Computed values

NaCl-type LuS by PBEsol -> density of states within about 0.2 eV of the Fermi level 0.411 states/eV per atom, mean Fermi velocity 9.545 10⁵ m/s
AlB3N2P2 (P3m1), at 1 GPa by MS2 -> density of states within about 0.2 eV of the Fermi level 0.157 states/eV per atom
tetragonal Y₂CoAg (P4/mmm) by PBE -> density of states within about 0.2 eV of the Fermi level 0.725 states/eV per atom, mean Fermi velocity 4.342 10⁵ m/s, spin polarisation near the Fermi level 4.88 %, largest spin moment on one atom 0.794 μB
tetragonal Au₂InSb (P4/mmm) by PBE (remark: doubtful) -> density of states within about 0.2 eV of the Fermi level 0.362 states/eV per atom
hexagonal RbC₈ (P6/mmm), -1% (0001) biaxial strain by PBEsol -> density of states within about 0.2 eV of the Fermi level 0.235 states/eV per atom, mean in-plane stress, positive in tension -6.815 GPa
monoclinic W₅Mo₃ (P2), at p = 12 GPa by rSCAN -> density of states within about 0.2 eV of the Fermi level 0.455 states/eV per atom
rhombohedral Ti₂O₃ (R-3c), same cell size and shape as Fe₂O₃ by optB86b-vdW (remark: doubtful) -> density of states within about 0.2 eV of the Fermi level 0.319 states/eV per atom
hexagonal Pd₃AgCuIn (P-6m2), at p = 2.5 GPa by PBE -> density of states within about 0.2 eV of the Fermi level 0.361 states/eV per atom
D022 VNi₃ by WC -> density of states within about 0.2 eV of the Fermi level 0.697 states/eV per atom, mean Fermi velocity 2.630 10⁵ m/s
monoclinic HfTiGeSi₃ (C2), +0.5% uniaxial strain parallel to [100] by PBE -> density of states within about 0.2 eV of the Fermi level 0.343 states/eV per atom
α-Fe, starting from orthorhombic Fmmm by PBEsol -> density of states within about 0.2 eV of the Fermi level 0.942 states/eV per atom, mean Fermi velocity 4.176 10⁵ m/s, spin polarisation near the Fermi level 45.02 %, shear modulus (Hill average) 106.2 GPa, Young's modulus (Hill average) 274.1 GPa, elastic constant C44 132.7 GPa [experiment: shear modulus 80.26 GPa (alpha, bcc), Young's modulus 211.4 GPa (293 K, soft), C44 116 GPa (bcc, 250 K)]
cubic BaHfAl₄ (F-43m), +2% (111) biaxial strain by PBEsol -> density of states within about 0.2 eV of the Fermi level 0.725 states/eV per atom
tetragonal LaPtSi (I4₁md) by PBE -> density of states within about 0.2 eV of the Fermi level 0.668 states/eV per atom
CuO (P63mc), at 2.5 GPa by PBEsol -> density of states within about 0.2 eV of the Fermi level 1.059 states/eV per atom, mean Fermi velocity 2.369 10⁵ m/s
westerveldite (FeAs), +1.5% biaxial strain parallel to (100), zero out-of-plane strain by LAK (remark: doubtful) -> density of states within about 0.2 eV of the Fermi level 0.078 states/eV per atom
cubic RuRhAl₂ (Fm-3m), same cell size and shape as RuCoAl₂ by PBEsol -> density of states within about 0.2 eV of the Fermi level 0.264 states/eV per atom, mean Fermi velocity 8.433 10⁵ m/s, shear modulus (Hill average) 155.5 GPa, Young's modulus (Hill average) 395.2 GPa, elastic constant C11 494.9 GPa, elastic constant C12 184.3 GPa
tetragonal Li₄NbO₄ (I4/m), +1.5% (001) biaxial strain by PBE (remark: doubtful: the k-mesh, or the interpolation on it, may be too coarse) -> density of states within about 0.2 eV of the Fermi level 0.030 states/eV per atom
tetragonal NbSi₄C₅ (I-4m2), +0.5% uniaxial strain parallel to [001] by BLYP -> density of states within about 0.2 eV of the Fermi level 0.347 states/eV per atom
MoRu (P-6m2), +2% uniaxial strain along [11-20] by PBE -> density of states within about 0.2 eV of the Fermi level 0.975 states/eV per atom, mean Fermi velocity 4.704 10⁵ m/s, energy relative to the unstrained cell 4.979 meV/atom, uniaxial stress, positive in tension 4.870 GPa
CaCu5-type NdPt₅, uniaxial [0001] strain of +2%, laterally clamped by PBE -> density of states within about 0.2 eV of the Fermi level 1.772 states/eV per atom, spin polarisation near the Fermi level 58.38 %, largest spin moment on one atom 3.041 μB, energy relative to the unstrained cell 7.262 meV/atom, uniaxial stress, positive in tension 6.279 GPa
In3AsSb2 (I4/mmm) by PBEsol (remark: doubtful: the k-mesh, or the interpolation on it, may be too coarse) -> density of states within about 0.2 eV of the Fermi level 0.594 states/eV per atom
tetragonal CoIr₂Si₆ (I4/mmm) by PW91 -> density of states within about 0.2 eV of the Fermi level 0.357 states/eV per atom
CdI2-type PtSe₂ by PBE -> density of states within about 0.2 eV of the Fermi level 0.239 states/eV per atom, mean Fermi velocity 4.577 10⁵ m/s
MoReSe₄, atomically thin sheet, uniaxially strained in-plane by +1.6%, normal to a shortest lattice vector by PBE -> density of states within about 0.2 eV of the Fermi level 0.480 states/eV per atom, energy relative to the unstrained cell 1.715 meV/atom, uniaxial stress, positive in tension 1.241 N/m
SnGe7 (Cm), +6.75% shear strain between [010] and [100] by PW91 -> density of states within about 0.2 eV of the Fermi level 0.057 states/eV per atom
trigonal HfZrBr₃Cl₃ (P31m), at p = 1 GPa by LDA (remark: doubtful: the average over energy may be far from the value at the Fermi level itself, and can even change the other way) -> density of states within about 0.2 eV of the Fermi level 0.346 states/eV per atom
stannite Cu₂MnSnS₄ (I-42m), +0.75% (001) biaxial strain by PBEsol -> density of states within about 0.2 eV of the Fermi level 0.155 states/eV per atom, spin polarisation near the Fermi level 20.95 %, largest spin moment on one atom 3.902 μB, energy relative to the unstrained cell 0.488 meV/atom, mean in-plane stress, positive in tension 0.579 GPa [experiment: Cu2MnSnS4 (I-42m): ordered moment 4.28 μB (for Mn, at 2 K, by neutron diffraction, on a single crystal)]
rock-salt SnAs (Fm-3m) by PBEsol (remark: doubtful) -> density of states within about 0.2 eV of the Fermi level 0.333 states/eV per atom
hexagonal In₂SbBr (P-6m2) by PBE+D3 -> density of states within about 0.2 eV of the Fermi level 0.433 states/eV per atom
orthorhombic LaBi₂ (Cmmm) by PBE+D3(BJ) -> density of states within about 0.2 eV of the Fermi level 0.526 states/eV per atom
fcc Ag, +3.6% uniaxial strain parallel to [110] by LDA (remark: doubtful: the differences between the cells may be largely numerical noise or rounding) -> density of states within about 0.2 eV of the Fermi level 0.259 states/eV per atom, mean Fermi velocity 14.33 10⁵ m/s
tetragonal BaCuSnSe₄ (I4mm) by revPBE -> density of states within about 0.2 eV of the Fermi level 0.728 states/eV per atom